GaS (R-3m): calculated and measured properties

Lattice constant a
- lab: 3.605 Å (3-layer polytype, powder X-ray diffraction)
- calculated, rVV10: 3.661 Å
- calculated, r²SCAN+D3(BJ): 3.586 Å
- calculated, PBE+D3(BJ): 3.601 Å
- calculated, HSE06+D3: 3.592 Å
- calculated, r²SCAN+rVV10: 3.589 Å

Lattice constant c
- lab: 23.45 Å (3-layer polytype, powder X-ray diffraction)
- calculated, HSE06+D3: 23.7 Å
- calculated, r²SCAN+rVV10: 23.25 Å
- calculated, rVV10: 23.22 Å
- calculated, r²SCAN+D3(BJ): 23.21 Å
- calculated, PBE+D3(BJ): 23.07 Å